Compound & Space group & System & Theory & Remark & Result & experimental value \\
\hline
rock-salt PbSe & - & Au atom occupying a Pb lattice site, site fraction 1/16 & AM05 & doubtful: it includes the strain energy of another functional's geometry & substitution energy 2.34 eV & - \\
Ni7Si4 & P-6m2, no. 187 & - & PBEsol & - & density of states within about 0.4 eV of the Fermi level 0.491 states/eV per atom & - \\
MgO & F-43m & - & PBE & - & highest zone-centre vibration of the computed cell 517.6 cm⁻¹ & - \\
MoNi(101) surface & P4/mmm, no. 123 & d_slab = 10.7 Å & vdW-DF-cx & - & work function 4.77 eV & - \\
ilmenite-type LiTaO3 & - & W atom occupying a Ta lattice site, x_W = 12.5% & PBE & - & net spin moment of the cell 0.998 μB; largest spin moment on one atom 0.640 μB & - \\
CSi3 & R3m, no. 160 & - & PBEsol & - & lattice constant a 3.306 Å; lattice constant c 17.98 Å; density 2.817 g/cm³; mean distance to the nearest neighbour 2.012 Å; shortest distance between two atoms 1.905 Å & - \\
In3Ga2AlN6 & P3m1, no. 156 & Zn atom occupying an In lattice site (site 3 of 3), site fraction 1/9 & PBEsol & - & substitution energy 0.86 eV & - \\
CoCuAl & F-43m, no. 216 & Cd atom occupying an Al lattice site, site fraction 1/8 & PBE & - & lattice constant a 5.588 Å; mean distance from the doped site to its 4 nearest neighbours 2.499 Å; change in volume per atom 2.214 % & - \\
CdTeMoO6 & P-421m & sheet, 1 layer & LDA & - & ionization potential 8.37 eV & - \\
Al3PAs2(100) surface & I-4m2, no. 119 & d_slab = 3.9 Å & LDA & - & mean distance to the nearest neighbour 2.338 Å; shortest distance between two atoms 2.278 Å & - \\
SrCaAsI & Pmm2, no. 25 & (001) biaxial strain ε∥ = +1%, ordered-cell indexing & WC & - & calculated widest gap near the Fermi level 0.614 eV; calculated gap between filled and empty levels 0.614 eV & - \\
Cu3Au-type Pt3Mn & - & - & PBE & - & volume 15.2 Å³/atom & volume = 14.80 Å³/atom (diffraction) \\
3R-MoSe2 & R3m & sheet, 1 layer & MACE-MPA-0 (machine-learned potential) & doubtful: it includes the strain energy of another functional's geometry & formation energy -0.69 eV/atom & - \\
wurtzite InP(10-10) surface & - & d_slab = 10.9 Å & HSE03 & - & calculated band gap 1.51 eV & InP (P63mc): band gap = 1.42 eV (nanostructure, 300 K, photoluminescence) \\
Pb2TeSe & P4/mmm, no. 123 & - & GFN1-xTB (tight binding) & - & highest zone-centre vibration of the computed cell 115.5 cm⁻¹ & - \\
Hg2SeTe & R3m, no. 160 & Ga atom occupying a Hg lattice site (next to 3 Se and 1 Te), site fraction 1/14 & PBE+D3 & doubtful: it includes the strain energy of another functional's geometry & substitution energy -0.51 eV & - \\